Benchmark for C6H14N8NiO2 (P21/c)

Volume: calculated: r2SCAN+rVV10 8.52 Å³/atom; rev-vdW-DF2 8.846 Å³/atom; rVV10 8.736 Å³/atom | expt.: 8.97 Å³/atom (100 K, diffraction)